First-principles data

Crystal, Space group, Theory, Remark, Result, observed
TiMo4Cr3N8, P3m1, DFT-PBEsol, -, theoretical band gap Eg 0.0 eV, -
InB4P5, R3m, rev-vdW-DF2, doubtful, D(E) averaged from about 0.2 eV below to about 0.2 eV above EF 0.196 states/eV per atom, -
MnFe4B2P, I4/mcm, MS2, -, magnetic moment per atom 1.1 μB per atom, "MnFe4B2P (alloy, tetragonal Cr5B3 type, I4/mcm): saturation moment per atom 0.9387 μB (5 K, SQUID magnetometry)"
A-Gd2O3, -, DFT-PBE, -, average volume per atom 14 Å^3/atom, "Gd2O3 (Ia-3): volume 15.80 Å³/atom (293 K, diffraction)"
VMo2N3, R32, DFT-PBE, -, average volume per atom 10 Å^3/atom, -
LaAs, F-43m, PBE+D3, -, formation enthalpy -1.1 eV/atom, "LaAs (NaCl structure, Fm-3m): formation enthalpy -73 kcal/mol"
SrPbSn2O6, P4/mmm, DFT (LDA), -, electron band mass 0.21 mₑ, -
Mg2ZrSiO6, R3, DFT-r2SCAN, -, formation enthalpy -3.2 eV/atom, -